DFT results

Crystal	Space group	System	Functional	Remark	Largest on-site spin moment [μ_B]	lab value
CrScO4 (110) surface	I4_1/amd	slab thickness = 9.5 Å	HSE06	-	1.585	-
AgNiF2 (11-20) surface	R-3m	slab thickness = 8.7 Å	AM05	-	1.618	-
Mn3NaO6 (010) surface	C2/m	slab thickness = 12.6 Å	r2SCAN	-	3.603	-
GaNaK2I4	P2/m	Se_{I} center (next to 2 Ga, 3 K and 1 Na), with 6.25% selenium	PBEsol	doubtful: the cell's symmetry or starting geometry may have kept it from a lower structure	0.183	-
VBaAs2O8 (100) surface	C2/m	slab thickness = 8.2 Å	vdW-DF2	-	0.217	-
FeLaCa2O6	R-3	-	r2SCAN	not the ground state	2.563	-
MnCO3	P2/c	(001) surface, 11.6 Å film	r2SCAN	not the ground state	4.404	-
GaCrV2O6	R3	-	BLYP	-	2.376	-
MgVO3	Cmcm	(110) surface, 4.7 Å film	r2SCAN	-	0.606	-
mullite-type Fe4Bi2O9	-	-	r2SCAN+rVV10	not the ground state	4.079	ordered moment = 3.52 μB (single crystal, for Fe, 15 K, single-crystal neutron diffraction)
TlGdTe2 (11-20) surface	R-3m	slab thickness = 8.8 Å	mBEEF	-	6.899	-
VCoO4 (110) surface	Cmcm	slab thickness = 13.5 Å	HSE06	-	0.697	-